Computed values

When Na3Mn2SbO6 (C2/m) is calculated with r²SCAN, the largest atom-resolved magnetic moment is 4.21 Bohr magnetons, the μ_0M_s is 0.00 T and the magnetic energy difference ΔE = E_other − EFM (lowest-energy other order) is -29 meV per magnetic atom.
We ran GGA-PBE on Ti2W3SiC4 (P6_3/mmc) (without spin polarization) and found that its volume per atom is 11.2 Å³/atom.
When Rb2SnBr4 (Cmce) is calculated with r2SCAN+rVV10, the ΔHf is -1.48 eV atom⁻¹.
When Cs4Mn3V4O15 (R3) is calculated with r2SCAN+U, the largest atom-resolved magnetic moment is 4.22 Bohr magnetons, the μ_0M_s is 0.00 T and the magnetic energy difference ΔE = E_other − EFM (lowest-energy other order) is -2 meV per magnetic atom.
When Mn3Fe2Se6 (Pmm2) is calculated with r²SCAN, the crystal density is 4.52 g/cm3 and the energy of cohesion is 3.75 eV atom⁻¹.
We ran GGA-PBE on AlN (Fm-3m) and found that its ΔHf is -1.20 eV atom⁻¹. In experiments on AlN (P63mc), the formation enthalpy is -1.65 eV/atom (298 K, dissociation pressure).
We ran DFT-LDA on BiCuSeCl2 (Pnma) (compare: mixture) and found that its V0 (LDA) is 21.52 Å³/atom and its energy of formation ΔEf (DFT-LDA) is -0.690 eV atom⁻¹.
We ran r²SCAN on Li2GaGe (P63/mmc) and found that its crystal density is 3.76 g/cm3, its energy relative to competing phases is 132 meV per atom, its energy of cohesion is 2.69 eV atom⁻¹ and its D(EF) is 0.45 per eV per atom.
When Nb3Co3Be2P (P-62m) is calculated with r²SCAN, the ΔHf is -0.40 eV atom⁻¹.
We ran r²SCAN on Y2NiAu (Amm2) and found that its magnetic moment is 0.00 μB per atom.
We ran GGA-PBEsol on Hg3O2 (P-1) and found that its crystal density is 11.77 g/cm3.
When Li5CoN3 (C2/m) (without spin polarization) is calculated with r²SCAN, the ΔHf is -0.36 eV atom⁻¹.
When V5SiSb2 (I4/mcm) is calculated with r²SCAN, the crystal density is 6.94 g/cm3, the energy relative to competing phases is 73 meV per atom, the energy of cohesion is 4.45 eV atom⁻¹ and the D(EF) is 0.57 per eV per atom.
We ran GGA-PBE on Cs2AuBi (Cmcm) and found that its ΔHf is -0.45 eV atom⁻¹.
When VP2O7 (P1) is calculated with r2SCAN+U, the magnetic moment is 0.00 μB per atom.
When Cu3Sn (Pm-3m) is calculated with r²SCAN, the G is 46 GPa and the Young's modulus of elasticity is 122 GPa. Experimentally, Cu3Sn (Pmmn) has a shear modulus of 41.69 GPa (293 K, from Young's modulus and Poisson's ratio measured in compression). Experimentally, Cu3Sn (phase not stated) has a Young's modulus of 133 GPa (296 K).
When FeAl (I4/mmm) is calculated with r²SCAN, the magnetic moment is 1.12 μB per atom.
We ran HSE on Sr3Mn2As2Te2 (R-3m) and found that its calculated band gap Eg is 1.38 eV.
When NaCl-type ThN is calculated with r2SCAN+rVV10, the volume per atom is 17.1 Å³/atom. In experiments on ThN (Fm-3m), the volume is 17.01 Å³/atom (diffraction).
When Li2MgBr4 (Cmmm) is calculated with r2SCAN+rVV10, the volume per atom is 23.0 Å³/atom.
When CaFe2B2 (I4/mmm) is calculated with GGA-PBE, the crystal density is 4.38 g/cm3, the energy of cohesion is 5.11 eV atom⁻¹ and the D(EF) is 0.60 per eV per atom.
When Pb2HgWO6 (P-1) is calculated with r²SCAN, the magnetic moment is 0.00 μB per atom.
When TlF (P4/nmm) is calculated with r2SCAN+rVV10, the ΔHf is -1.89 eV atom⁻¹. When TlF (Pbcm) is measured, the formation enthalpy is -324.7 kJ/mol (298 K).
We ran r2SCAN+rVV10 on half-Heusler LiMgSb and found that its volume per atom is 23.9 Å³/atom.
When SrSnSe2 (P2_1/c) is calculated with HSE, the calculated band gap Eg is 1.48 eV.
When NpCoB4 (Pbam) is calculated with r²SCAN, the volume per atom is 9.6 Å³/atom.
We ran HSE on Ca3SnH2 (Cmcm) and found that its calculated direct gap Eg^dir is 0.55 eV.
We ran r²SCAN on Ba2Nb3O9 (P4/mmm) and found that its volume per atom is 14.1 Å³/atom.
When TiTaNb2 (Fm-3m) is calculated with GGA-PBE, the ΔHf is 0.04 eV atom⁻¹.
We ran evGW0 from r2SCAN on Ca(HSO4)2·H2O (C2/c) and found that its smallest direct gap from eigenvalue self-consistent GW0 is 10.31 eV.
When Sr2ScOsO6 (I4/m) is calculated with r²SCAN, the volume per atom is 12.8 Å³/atom.
We ran r²SCAN on pyrite-type OsTe2 (without spin polarization) and found that its volume per atom is 22.3 Å³/atom. When OsTe2 (Pa-3) is measured, the volume is 21.81 Å³/atom (diffraction).